Computed values

hexagonal HfRuSi (P-62m, #189) / DFT (r2SCAN) / average volume per atom: 15.5 Å³/atom
monoclinic In5GaN5As (Cm, #8), -2% biaxial strain in the (001) plane / PET-MAD-S 1.6 (machine-learned potential) / average volume per atom: 16.1 Å³/atom
hexagonal NbS (P-6m2, #187), +1.5% uniaxial strain along [1-100] / HISS / average volume per atom: 15.2 Å³/atom; vs measured: unstrained NbS (P-6m2): volume 15.55 Å³/atom (diffraction)
tetragonal MgY2Ag (P4/mmm, #123) / DFT (r2SCAN) / average volume per atom: 25.6 Å³/atom
cubic CaSiO3 perovskite (Pm-3m, #221), -1.5% uniaxial strain along [001] / hybrid DFT (HSE06) / average volume per atom: 9.0 Å³/atom; vs measured: unstrained CaSiO3 (P-1): volume 13.36 Å³/atom (diffraction)
monoclinic GdYO4 (C2/m, #12), C2/m order with 64% unlike pairs / MACE-MPA-0 (machine-learned potential) / average volume per atom: 13.5 Å³/atom
SnGe2Si13 (P-42m) / DFT (r2SCAN) / average volume per atom: 21.2 Å³/atom
chalcopyrite AgGaS2 (I-42d, #122) / PET-OMat-S (machine-learned potential) / average volume per atom: 22.1 Å³/atom; vs measured: volume 21.15 Å³/atom (diffraction)
tetragonal La5As4Sb (I4/mmm, #139) / DFT (PBEsol) / average volume per atom: 29.5 Å³/atom
monoclinic NiAl2 (C2/m, #12), -0.75% biaxial strain in the (100) plane / PET-MAD-S 1.6 (machine-learned potential) / average volume per atom: 13.2 Å³/atom
NaTaI6 (C2/m) / rev-vdW-DF2 / average volume per atom: 38.5 Å³/atom
rhombohedral C4F6 (R-3m, #166), at 4.5 GPa / rVV10 / average volume per atom: 10.9 Å³/atom
orthorhombic Cs2Mg2Zn6As3P3 (Fmm2, #42), Fmm2 order with 47% unlike pairs / hybrid DFT (HSE06) / average volume per atom: 23.5 Å³/atom
LaPtO4 (P-1) / PET-OMat-S (machine-learned potential) / average volume per atom: 14.8 Å³/atom
trigonal BaCa2ZnSi2O8 (P-3m1, #164) / SevenNet-0 (machine-learned potential) / average volume per atom: 13.0 Å³/atom
triclinic C18H12N4 (P-1, #2), at 1.5 GPa / r2SCAN+D3(BJ) / average volume per atom: 9.5 Å³/atom; vs measured: C18H12N4 (P-1) at ambient pressure: volume 11.19 Å³/atom (295 K, diffraction)
orthorhombic AuIn2 (Pnma, #62), -2% biaxial strain in the (001) plane / DFT (PBEsol) / average volume per atom: 21.5 Å³/atom; vs measured: unstrained AuIn2 (Fm-3m): volume 22.91 Å³/atom (diffraction)
monoclinic WOCl2 (C2/m, #12) / r2SCAN+rVV10 / average volume per atom: 18.9 Å³/atom
Cs6OTe2 (P-3m1), at 0.5 GPa / DFT (PBEsol) / average volume per atom: 39.6 Å³/atom
orthorhombic BeHg3SeTe3 (Amm2, #38) / DFT (r2SCAN) / average volume per atom: 30.5 Å³/atom
hexagonal ScSb (P63/mmc, #194), started as NiAs type / vdW-DF2 / average volume per atom: 28.2 Å³/atom; vs measured: ScSb (Fm-3m): volume 25.05 Å³/atom (diffraction)
Zn6Hg2S6TeSe (Imm2), -1.6% biaxial strain in the (001) plane / DFT (r2SCAN) / average volume per atom: 22.3 Å³/atom
Mg4Sb2S (I4/mmm) / hybrid DFT (HSE06) / average volume per atom: 23.8 Å³/atom
orthorhombic RbTaH6 (Pmmm, #47), at 2.5 GPa / rVV10 / average volume per atom: 11.2 Å³/atom